compound	space group	functional	volume per atom [Å3/atom]	experiment
tetragonal LiMnO2	-	r²SCAN+U	9.2	volume = 9.22 Å³/atom (diffraction)
BaGdAuSe3	Cmcm	PBE	27.6	volume = 26.25 Å³/atom (diffraction)